First-principles data

BPO4 (P3221), at 15 GPa / PET-OMat-S+D3(BJ) (machine-learned potential) / enthalpy relative to the P3121 phase: -0.03 meV atom⁻¹
TlCdAg2 (Pmm2, no. 25), -2% uniaxial strain along [100] / PET-MAD-S 1.6 (machine-learned potential) / average volume per atom: 20.5 Å3/atom
rock-salt HfC (Fm-3m) / DFT-PBE / average volume per atom: 12.5 Å3/atom
NbScSi4 (I4/mmm, no. 139) / MACE-MPA-0 (machine-learned potential) / average volume per atom: 17.3 Å3/atom
Al2BiLuO6 (P4/mmm, no. 123) / DFT (r2SCAN) / theoretical band gap: 3.13 eV
TaSbS5 (I4mm, no. 107) / DFT (r2SCAN) (remark: doubtful: it includes the strain energy of another functional's geometry) / formation energy: -0.09 eV per atom
Li3Ag3Sn2 (R3m), +1% uniaxial strain along [1-100], other dimensions held / CHGNet 0.3.0 (machine-learned potential) / energy difference ΔE with respect to the unstrained lattice: 0.407 meV atom⁻¹ / longitudinal stress in uniaxial tension (+) or compression (−): 0.708 GPa
monoclinic ZrO2 / DFT-PBE / a: 5.190 Å / unit-cell parameter b: 5.243 Å / length of lattice vector c: 5.379 Å / density ρ: 5.673 g/cm3 / average nearest-neighbor distance ⟨dNN⟩: 2.094 Å / β (conventional cell): 99.68 degrees [expt.: a = 5.147, b = 5.204, c = 5.313 Å (X-ray powder diffraction, on the paper's own axes), density 5.7 g/cm³ (monoclinic, given as specific gravity)]
Nb2YLaO8 (C2, no. 5), +2.25% shear strain between [100] and [010] / MACE-MPA-0 (machine-learned potential) / energy difference ΔE with respect to the unstrained lattice: 0.768 meV atom⁻¹ / shear component of the stress tensor: 0.806 GPa
Ca4RbAsO3 (P-6m2, no. 187), +1.6% uniaxial strain along [0001], other dimensions held / AM05 / theoretical band gap: 1.37 eV
rutile MoO2 (P42/mnm, no. 136) / hybrid DFT (HSE06) / maximum spin magnetic moment on a single atom: 1.172 Bohr magnetons
In12P6As3BiSb2 (P1, no. 1) / DFT-PBE / average volume per atom: 30.1 Å3/atom
CaH12O6Br2 (P321, no. 150) / SevenNet-l3i5 (machine-learned potential) / formation energy: -1.19 eV per atom [expt.: formation enthalpy -599 kcal/mol (298 K)]
Cu4SeTe3 (P-6m2) / DFT (r2SCAN) / theoretical band gap: 0.00 eV
Cu3Co3NbTa (P-6m2, no. 187), +2.4% biaxial strain in the (11-20) plane / DFT (r2SCAN) / theoretical band gap: 0.00 eV
HfGe2Si3N8 (Pm, no. 6), +1.6% biaxial strain in the (100) plane / MACE-MPA-0 (machine-learned potential) / average volume per atom: 12.4 Å3/atom
Pd3Pt3CoMn (P-4m2, no. 115), -2.4% uniaxial strain along [001] / DFT-PBE / net magnetization: 0.96 μB per atom
AlGaInP3 (P3m1, no. 156), -3% biaxial strain in the (0001) plane / DFT-PBE / average volume per atom: 21.7 Å3/atom
GaBSb2 (P3m1, no. 156) / DFT (r2SCAN) (remark: doubtful: it includes the strain energy of another functional's geometry) / formation energy: 0.22 eV per atom
Sn2ScKO6 (P4/mmm, no. 123) / DFT-PBE / average volume per atom: 13.1 Å3/atom
TaNbN2 (P3m1) / DFT (r2SCAN) / formation energy: -0.94 eV per atom
MgGeO2 (P4mm, no. 99), at 1.5 GPa / DFT-PBE / electron band mass: 0.77 m₀
ZnSiN2 (R3m, no. 160) / PBE+D3(BJ) / elastic Debye temperature θD: 667.9 K
PdFe (Pm-3m, no. 221) / SCAN (remark: not the ground state) / net magnetization: 1.80 μB per atom [expt.: Fe0.5Pd0.5 (alloy, Fm-3m): saturation moment per atom 1.586 μB]